Within DFT-PBEsol, the neutral silicon vacancy in B2 RuSi (32-atom cell) is found to have an average DOS within approximately ±0.4 eV of the Fermi level of 0.278 states/eV per atom. A 2D slab of SnSiTe was studied in DFT-PBEsol, where its work function equals 4.77 eV. monoclinic HfZrMo₂C₄ (C2/m) was studied in DFT-PBEsol, where its a-axis lattice constant equals 10.51 angstrom, its b lattice parameter equals 3.152 angstrom, its unit cell dimension c equals 5.464 angstrom, its mass density equals 9.497 g/cm3, its mean nearest-neighbour distance equals 2.206 angstrom and its angle β between the conventional lattice vectors a and c equals 99.98 degrees. Within DFT-PBEsol, Ga2NP (P3m1) is found to have an E_f of -0.24 eV per atom. A neutral H interstitial in diamond-cubic Ge (Fd-3m) (32-atom cell) was studied in GFN1-xTB (tight binding), where its average DOS within approximately ±0.4 eV of the Fermi level equals 0.128 states/eV per atom. The (11-20) surface of TiBi2AlO6 (R-3) (5.5 Å film) was studied in DFT-PBEsol, where its surface energy σ equals 0.59 J m-2. Within SCAN, a palladium atom occupying an iridium lattice site in cubic Ta₂NbIr (Fm-3m) (25% Pd) is found to have an average DOS within approximately ±0.4 eV of the Fermi level of 0.575 states/eV per atom. An antimony atom occupying a silicon lattice site (site 1 of 5) in 15R-SiC (1 in 20) was studied in GFN1-xTB (tight binding), where its calculated largest energy gap near the Fermi level equals 1.854 eV and its calculated gap between the highest occupied and lowest unoccupied levels equals 0.000 eV. Experimentally, undoped SiC (15R, R3m) has a band gap of 2.9 eV (indirect). Within DFT-PBEsol, the (11-20) surface of Al4P2AsSb (R3m) (8.0 Å film) is found to have an IP of 5.21 eV. Within MACE-MPA-0 (machine-learned potential), a neutral silver-on-yttrium antisite defect in trigonal MgYAg (P31m) (27-atom cell, from the pure elements) is found to have a formation energy E_f of 1.05 eV. Within r2SCAN+D3(BJ), a 2D slab of orthorhombic TaVS₅ (Pmm2) (1 layer) is found to have a cleavage energy Ecl of 0.25 J m-2. Within DFT (LDA), a silver atom occupying a silicon lattice site (site 1 of 2) in tetragonal SiO₂ (I-4m2) (20% Ag) is found to have a calculated largest energy gap near the Fermi level of 4.987 eV and a calculated gap between the highest occupied and lowest unoccupied levels of 0.000 eV. In the lab, undoped SiO2 (phase not stated) shows a band gap of 9.0 eV (300 K). Within DFT-PBE, a (110)-oriented surface of zinc-blende InSb (6.9 Å film) is found to have a calculated bandgap energy of 0.15 eV. Experimentally, bulk InSb (zincblende, F-43m) has a band gap of 0.17 eV (300 K). Within DFT-r2SCAN, a fluorine atom occupying an oxygen lattice site (site 2 of 4) in monoclinic HfZr₂TiO₈ (P2) (1 in 32) is found to have a net spin magnetisation per cell of 1 Bohr magnetons and a maximum local spin moment of 0.207 Bohr magnetons. monoclinic InGaSTe (C2) was studied in revTPSS, where its E_f equals -0.33 eV per atom. A (001)-oriented surface of cubic Mg₃Ru₂ (P4₁32) (3.4 Å film) was studied in DFT-PBEsol, where its mean nearest-neighbour distance equals 2.603 angstrom, its z_max − z_min of the slab's atomic positions equals 2.790 angstrom and its min. internuclear distance equals 2.327 angstrom. rhombohedral Ba₂LaRuO₆ (R-3) was studied in DFT-PBEsol (remark: doubtful), where its maximum local spin moment equals 1.498 Bohr magnetons. In the lab, Ba2LaRuO6 (P-1) shows an ordered moment of 1.96 μB (powder, for Ru, neutron diffraction). The neutral magnesium vacancy in CdI2-type MgBr₂ (P-3m1) (under -0.5% of biaxial strain in the (0001) plane, 27-atom cell) was studied in PBEsol+D3, where its calculated largest energy gap near the Fermi level equals 4.492 eV and its calculated gap between the highest occupied and lowest unoccupied levels equals 0.000 eV. As measured, undoped MgBr2 (P-3m1) has a band gap of 8.2 eV. Within MACE-MPA-0 (machine-learned potential), rhombohedral MgZnSiGeO₆ (R3) is found to have a Voigt–Reuss–Hill shear modulus of 83.83 GPa, an E_Hill of 216.4 GPa, an elastic stiffness c11 of 365.4 GPa, an elastic stiffness c12 of 139.9 GPa, an elastic stiffness c13 of 74.57 GPa and an elastic stiffness c33 of 274.5 GPa. Within DFT (LDA), monoclinic Co₃NiCu₂ (C2/m) is found to have an atomic volume of 10.3 A^3/atom. Within rev-vdW-DF2, Li substituting for Ge in GeSb2Te4 (R-3m) (1 in 4) is found to have an average DOS within approximately ±0.4 eV of the Fermi level of 0.436 states/eV per atom. trigonal ordered Cd₀.₂₅Zn₀.₇₅O (P3m1) was studied in DFT-PBEsol, where its a-axis lattice constant equals 3.293 angstrom and its unit cell dimension c equals 10.89 angstrom. Within HSEsol, the (110) surface of cubic BaCl2 (Fm-3m) (7.7 Å film) is found to have an IP of 6.93 eV. Within PBEsol+D3(BJ), a (11-20)-oriented surface of rosiaite-type CaSb₂O₆ (10.6 Å film) (remark: doubtful: it includes the strain energy of another functional's geometry) is found to have a surface energy σ of 1.70 J m-2.